ordered Rb2.5Na0.5P [P-6m2, #187] | LAK | average volume per atom: 36.7 Å³ per atom
Mn4AsCl5 [C2/m] | r2SCAN+U+rVV10 | average volume per atom: 24.4 Å³ per atom
CrNbO4 (chromium orthoniobate) [I41md, #109] | r2SCAN+U | average volume per atom: 10.9 Å³ per atom
TaBr4F [I4/m] | r2SCAN+rVV10 | average volume per atom: 28.1 Å³ per atom
SrFeAsF [P4/nmm, #129] | r²SCAN | average volume per atom: 18.4 Å³ per atom
FeVO4 (iron orthovanadate) [F-43m, #216] | PBE+U | average volume per atom: 23.7 Å³ per atom [experiment: FeVO4 (Cmcm): volume = 11.86 Å³/atom (diffraction)]
Li2AgF6 [P42/mnm, #136] | r²SCAN | average volume per atom: 11.2 Å³ per atom
wurtzite LiBr [P63mc] | r2SCAN+D4 | average volume per atom: 24.7 Å³ per atom [experiment: LiBr (Fm-3m): volume = 20.81 Å³/atom (diffraction)]
EuRhB [I4/mmm, #139] | GGA-PBE | average volume per atom: 20.2 Å³ per atom
NaCuNb2O6 [R3, #146] | r²SCAN | average volume per atom: 11.4 Å³ per atom
NaGeP [P213, #198] | r²SCAN | average volume per atom: 21.5 Å³ per atom
MoSi2 (moly disilicide) [C222, #21] | GGA-PBE | average volume per atom: 13.6 Å³ per atom [experiment: MoSi2 (I4/mmm): volume = 13.42 Å³/atom (diffraction)]
MnFeSi [Pnma], no spin | r²SCAN | average volume per atom: 10.9 Å³ per atom
CsGaTe2 [C2/c, #15] | r2SCAN+rVV10 | average volume per atom: 39.6 Å³ per atom
wurtzite aluminium nitride | HSEsol | average volume per atom: 10.2 Å³ per atom [experiment: volume = 10.43 Å³/atom (diffraction)]
CsAu3S2 [P-3m1, #164] | r²SCAN | average volume per atom: 30.0 Å³ per atom [experiment: volume = 28.11 Å³/atom (diffraction)]
Sr2MnFeSn2 [P4/nmm, #129] | r²SCAN | average volume per atom: 27.4 Å³ per atom
KU2O6 [Fm-3m] | r2SCAN+U | average volume per atom: 16.8 Å³ per atom
Hf2CS MAX phase | r²SCAN | average volume per atom: 14.9 Å³ per atom
Ba3MnN3 [P63/m, #176] | r²SCAN | average volume per atom: 22.8 Å³ per atom
cobalt ludwigite (Co3O2(BO3)) | r2SCAN+rVV10 | average volume per atom: 9.0 Å³ per atom [experiment: volume = 9.47 Å³/atom (diffraction)]
FeAlF6 [Imma, #74] | r2SCAN+U | average volume per atom: 15.6 Å³ per atom
La2MgGe2 [P4/mbm] | r²SCAN | average volume per atom: 26.1 Å³ per atom
Ba3SnS4 [Pm-3m, #221] | r2SCAN+rVV10 | average volume per atom: 30.7 Å³ per atom